DFT results

[PBEsol] α-germanium(II) telluride: lattice parameter a = 4.162 Å, lattice constant c = 10.49 Å, ρ = 6.341 g/cc, avg. NN distance rNN = 2.826 Å, average distance from Ge to its 6 nearest neighbors = 2.979 Å [experiment: a = 4.173, c = 10.691 Å (300 K, diffraction), density = 6.14 g/cm³]
[r2SCAN] Cu2 Hg1 S4 Sn1 (space group I-42m), uniaxial [110] strain of -2%: lattice parameter a = 5.530 Å, lattice constant c = 11.08 Å, ρ = 5.631 g/cc, avg. NN distance rNN = 2.350 Å, shortest bond length from Cu to its first coordination sphere = 2.299 Å, maximum first-shell Cu–neighbour separation r_max = 2.303 Å [experiment: unstrained Cu2 Hg1 S4 Sn1 (I-42m): a = 5.577 Å (powder X-ray diffraction); unstrained Cu2 Hg1 S4 Sn1 (tetragonal, I-42m): density = 5.66 g/cm³ (calculated from X-ray cell)]
[r2SCAN] Bi1 K1 Mg1 (space group P4/nmm), at p = 2 GPa: lattice parameter a = 4.797 Å, lattice constant c = 8.143 Å, ρ = 4.827 g/cc, avg. NN distance rNN = 3.153 Å, shortest bond length from K to its first coordination sphere = 3.563 Å, maximum first-shell K–neighbour separation r_max = 3.737 Å [experiment: Bi1 K1 Mg1 (P4/nmm) at ambient pressure: a = 4.881, c = 8.382 Å]
[r2SCAN] Cu3Au-type Pt3In, biaxially strained by +0.8% in the (111) plane: lattice parameter a = 4.025 Å, ρ = 17.83 g/cc, avg. NN distance rNN = 2.831 Å, shortest bond length from In to its first coordination sphere = 2.831 Å, maximum first-shell In–neighbour separation r_max = 2.861 Å, (111) out-of-plane strain = -0.782 % [experiment: unstrained Pt3In (L1_2, Pm-3m): a = 3.992 Å; unstrained Pt3In (yixunite, Pm-3m): density = 18.33 g/cm³ (given as specific gravity)]
[r2SCAN] Hf2Si (dihafnium silicide) (space group I4/mcm), biaxially strained by -1.2% in the (001) plane: lattice parameter a = 6.481 Å, lattice constant c = 5.202 Å, ρ = 11.71 g/cc, avg. NN distance rNN = 2.714 Å, shortest bond length from Hf to its first coordination sphere = 2.770 Å, maximum first-shell Hf–neighbour separation r_max = 3.459 Å [experiment: unstrained Hf2Si (tetragonal, I4/mcm): a = 6.48, c = 5.21 Å, density = 11.7 g/cm³ (calculated from lattice constants)]
[r2SCAN+rVV10] InSiTe3 (space group P-31m): lattice parameter a = 7.076 Å, lattice constant c = 7.212 Å, ρ = 5.582 g/cc, avg. NN distance rNN = 2.570 Å
[r2SCAN] Mg1 N2 Zn2 (space group P-3m1), biaxially strained by +2% in the (0001) plane: lattice parameter a = 3.377 Å, lattice constant c = 5.627 Å, ρ = 5.470 g/cc, avg. NN distance rNN = 2.111 Å, shortest bond length from Zn to its first coordination sphere = 2.049 Å, maximum first-shell Zn–neighbour separation r_max = 2.049 Å
[r2SCAN+D3(BJ)] PtNiS4 (space group P2/m) (remark: doubtful): lattice parameter a = 4.970 Å
[r2SCAN] Au2 Cu1 Sn1 (space group R3m): lattice parameter a = 4.345 Å, lattice constant c = 13.88 Å, ρ = 12.64 g/cc, avg. NN distance rNN = 2.638 Å
[r2SCAN] Cd3Hg2S4Te (space group Imm2), +1.5% biaxial strain in the (100) plane: lattice parameter a = 4.353 Å, unit-cell edge length b = 4.230 Å, lattice constant c = 30.21 Å, ρ = 5.935 g/cc, avg. NN distance rNN = 2.598 Å, shortest bond length from Hg to its first coordination sphere = 2.585 Å
[r2SCAN] Mg3 S5 Se2 Zn4 (space group R3m): lattice parameter a = 3.937 Å, lattice constant c = 68.17 Å, ρ = 3.554 g/cc, avg. NN distance rNN = 2.389 Å
[r2SCAN] Ga2O3 (gallium sesquioxide) (space group R-3), at p = 9 GPa: lattice parameter a = 4.970 Å, lattice constant c = 13.54 Å, ρ = 6.447 g/cc, avg. NN distance rNN = 1.884 Å, shortest bond length from Ga to its first coordination sphere = 1.865 Å, maximum first-shell Ga–neighbour separation r_max = 1.963 Å [experiment: Ga2O3 (hexagonal) at ambient pressure: density = 6440 kg/m³]
[HSE06] BaAu2P4 (space group Fddd): lattice parameter a = 6.399 Å, unit-cell edge length b = 9.111 Å, lattice constant c = 22.49 Å, ρ = 6.638 g/cc, avg. NN distance rNN = 2.416 Å [experiment: a = 6.517, b = 8.867, c = 21.844 Å (293 K, diffraction, on the paper's own axes)]
[r2SCAN] Cr4N (space group Cmmm): lattice parameter a = 5.528 Å, unit-cell edge length b = 6.840 Å, lattice constant c = 2.727 Å, ρ = 7.152 g/cc, avg. NN distance rNN = 1.922 Å, shortest bond length from N to its first coordination sphere = 1.916 Å
[HSE06] Cd2 In2 S8 Zn3 (space group F222), biaxially strained by -1.2% in the (001) plane: lattice parameter a = 10.90 Å, unit-cell edge length b = 11.06 Å, lattice constant c = 11.55 Å, ρ = 4.329 g/cc, avg. NN distance rNN = 2.370 Å, shortest bond length from Zn to its first coordination sphere = 2.305 Å
[PBEsol] Ga2AlP2As (space group P-3m1), at 3 GPa: lattice parameter a = 3.566 Å, lattice constant c = 9.020 Å, ρ = 5.070 g/cc, avg. NN distance rNN = 2.523 Å, shortest bond length from Ga to its first coordination sphere = 2.496 Å, maximum first-shell Ga–neighbour separation r_max = 2.645 Å
[PBEsol] Ag1 Ba1 Ga6 (space group P4/mmm): lattice parameter a = 4.554 Å, lattice constant c = 7.904 Å, ρ = 6.722 g/cc, avg. NN distance rNN = 2.716 Å
[r2SCAN+D3(BJ)] SO2Cl2 (sulfuryl dichloride) (space group Fdd2), at p = 4 GPa: lattice parameter a = 9.354 Å, unit-cell edge length b = 13.32 Å, ρ = 2.584 g/cc, avg. NN distance rNN = 1.649 Å, shortest bond length from Cl to its first coordination sphere = 1.990 Å, maximum first-shell Cl–neighbour separation r_max = 1.990 Å
[r2SCAN] As1 Ga2 In1 P2 (space group I-4m2), biaxially strained by +2.4% in the (001) plane: lattice parameter a = 4.100 Å, lattice constant c = 16.70 Å, ρ = 4.627 g/cc, avg. NN distance rNN = 2.447 Å, shortest bond length from As to its first coordination sphere = 2.474 Å, maximum first-shell As–neighbour separation r_max = 2.474 Å
[r2SCAN] Ag1 Ti2 (space group I4/mmm), uniaxial [001] strain of -1.5%: lattice parameter a = 2.961 Å, lattice constant c = 11.66 Å, ρ = 6.612 g/cc, avg. NN distance rNN = 2.823 Å, shortest bond length from Ti to its first coordination sphere = 2.788 Å, maximum first-shell Ti–neighbour separation r_max = 2.961 Å [experiment: unstrained Ag1 Ti2 (MoSi2 type (C11b), I4/mmm): a = 2.96, c = 11.85 Å (converted to the accepted unit cell)]
[r2SCAN] Ag1 Ca1 Cu1 Si2 (space group F222): lattice parameter a = 5.866 Å, unit-cell edge length b = 5.870 Å, lattice constant c = 10.22 Å, ρ = 5.053 g/cc, avg. NN distance rNN = 2.557 Å, average distance from Ag to its 4 nearest neighbors = 2.501 Å
[r2SCAN] Zr2N2O (space group I4/mmm), -0.8% biaxial strain in the (001) plane: lattice parameter a = 3.982 Å, lattice constant c = 11.14 Å, ρ = 4.257 g/cc, avg. NN distance rNN = 2.041 Å, shortest bond length from Zr to its first coordination sphere = 1.967 Å, maximum first-shell Zr–neighbour separation r_max = 2.153 Å
[HSE06+D3] HfW2O8 (hafnium tungstate) (space group P-3m1): lattice parameter a = 5.843 Å, lattice constant c = 6.191 Å, ρ = 6.115 g/cc, avg. NN distance rNN = 1.790 Å, average distance from W to its 4 nearest neighbors = 1.775 Å
[HSE06] Al2 Cs2 P2 S1 (space group C2/m): lattice parameter a = 13.12 Å, unit-cell edge length b = 3.978 Å, lattice constant c = 8.753 Å, ρ = 3.498 g/cc, avg. NN distance rNN = 2.633 Å, β (conventional cell) = 120.7 degrees